First-principles data

When HfMo in P4/nmm is calculated with GGA-PBE, the theoretical density is 12.17 g/cm3, the cohesive energy is 6.38 eV per atom and the N(EF) is 1.23 per eV per atom.

We ran r2SCAN+rVV10 on Ba3Na2C6S4 in R-3m and found that its magnetic moment per atom is 0.0 μ_B/atom.

When ThCuTlSe3 in Cmcm is calculated with DD-r2SCANH with spin-orbit coupling, the calculated bandgap is 2.8 eV.

When TcVAcSrO6 in P-1 is calculated with r2SCAN meta-GGA, the average volume per atom is 12 A^3/atom.

When MnCuAs in P-62m (transition: Néel) is calculated with PBE force theorem, the Curie–Weiss temperature from the magnetic force theorem is -1433 K.

When TiNI in Pca2_1 is calculated with r2SCAN+rVV10, the magnetic moment per atom is 0.0 μ_B/atom.

We ran r2SCAN meta-GGA on ThTe in P63/mmc and found that its average volume per atom is 32 A^3/atom. When ThTe (Pm-3m) is measured, the volume is 27.96 Å³/atom (diffraction).

We ran PBE+U on NiFeO5P in C2/c and found that its maximum magnetic moment on an individual atom is 3.89 μ_B, its Js is 0.00 T and its E(lowest non-FM order) − E(FM) is -75 meV per magnetic atom.

We ran r2SCAN meta-GGA on Na3Nb3O6(BO3)2 in P31m and found that its theoretical density is 3.60 g/cm3, its ΔE vs. competing phases is 53 meV atom⁻¹ and its cohesive energy is 6.11 eV per atom.

When LiInI2 in I4/mcm is calculated with HSE06 hybrid DFT, the average volume per atom is 33 A^3/atom.

We ran r2SCAN meta-GGA on AlLi2NaF6 in I4_1/acd and found that its average volume per atom is 11 A^3/atom.

When AuSbF8 in P-1 is calculated with r2SCAN+rVV10, the magnetic moment per atom is 0.0 μ_B/atom.

When Mn3Cu3O8 in Imm2 is calculated with r2SCAN+U, the magnetic moment per atom is 0.6 μ_B/atom.

We ran GGA-PBE on AuRb2I in P-6m2 and found that its theoretical density is 3.36 g/cm3, its ΔE vs. competing phases is 57 meV atom⁻¹ and its cohesive energy is 2.31 eV per atom.

We ran r2SCAN+U on Ta2Ni4O9 in Pbcn and found that its ΔHf is -2.2 eV per atom.

When FeLi2KO3 in Cmcm is calculated with PBEsol+DMFT at 600 K, paramagnetic, the largest DMFT instantaneous local moment m_inst along the spin quantisation axis is 4.67 μ_B, the max. long-lived local moment mz (DMFT, PM phase) is 4.6 μ_B and the paramagnetic DFT+DMFT gap is 4.1 eV.